DFT results

| crystal | space group | case | functional | volume [Å³ per atom] | experiment |
|---|---|---|---|---|---|
| Ga3PBi2 | P4/mmm | - | DFT-PBEsol | 21.8 | - |
| La3O8 | P-62m | - | DFT-PBEsol | 17.6 | - |
| Rh5NiMo4Mg2 | I4/mmm | - | DFT-PBEsol | 14.2 | - |
| Zn2Hg2CdSe5 | R3m | - | DFT-r2SCAN | 26.6 | - |
| NiGeO3 | R32 | 75% unlike-species pairs, R32 ordering | DFT-r2SCAN | 9.5 | - |
| MoWSSe2Te | P3m1 | biaxial ε∥ = -1%, (0001) plane | BEEF-vdW | 22.2 | - |
| CuCoMg2O6 | R3 | - | DFT-r2SCAN | 9.5 | - |
| TiAl2 | I41/amd | - | EAM (force field) | 16.6 | TiAl2 (Cmmm): volume 16.09 Å³/atom (diffraction) |
| Y2Co2CSn2 | C2/m | - | DFT-r2SCAN | 18.6 | - |
| AuCs2I3Br2 | P-1 | - | DFT-PBEsol | 43.0 | - |
| C4H9NO4Se | Pc | - | rVV10 | 9.8 | - |
| MgCd2SSe2 | P-3m1 | - | B1WC | 20.7 | - |
| Al10TiTa | R-3 | biaxial ε∥ = -1.5%, (11-20) plane | MACE-MPA-0 (machine-learned potential) | 15.5 | - |
| MnAu2Ag6 | P-1 | - | DFT-PBEsol | 16.5 | - |
| Al3Pd4La2Si | P-4m2 | - | r2SCAN+SOC | 19.4 | - |
| Cu5Ni2Ru | C2/m | - | DFT-PBEsol | 11.4 | - |
| SnBr2 | P-3m1 | - | rev-vdW-DF2 | 34.0 | - |
| Mo5W2Ta | I4/mmm | - | TPSS | 15.9 | - |
| Ti3Mo5 | P4/mmm | - | HSE12s | 15.5 | - |
| Pt2Ag6Mn | Immm | without spin polarization | DFT-PBEsol | 15.6 | - |
| Zr3GeO8 | I-42m | -0.8% uniaxial strain along [001] | DFT-r2SCAN | 11.0 | unstrained Zr3GeO8 (I-42m): volume 10.91 Å³/atom (diffraction) |
| In3Y6O2 | I4/mmm | - | DFT-PBEsol | 23.8 | - |
| Ru3Ir3Ti2 | P-3m1 | - | DFT (LDA) | 13.8 | - |
| Bi2Sr2S7 | Imma | - | PET-OMat-S (machine-learned potential) | 26.9 | - |
| Na2MgHgF6 | R3 | R3 order with 46% unlike pairs | DFT-PBEsol | 13.6 | - |
| Li2GeTe3 | Imm2 | - | DFT (LDA) | 28.3 | - |
| orthorhombic MgSiN2 | Pna2_1 | - | DFT-HSE06 | 10.6 | - |
| AuFeY2 | P4/mmm | - | SevenNet-0 (machine-learned potential) | 21.9 | - |
| CoZrSi | Pnma | biaxial ε∥ = +1.2%, (010) plane | DFT-PBEsol | 14.6 | - |
| VW3S6Te2 | Imm2 | - | HSE06+D3(BJ) | 18.0 | - |
| Ga3PAs2 | C2/c | - | GFN1-xTB (tight binding) | 19.2 | - |
| TaMo8 | I4/mmm | at 6 GPa | DFT-r2SCAN | 15.6 | - |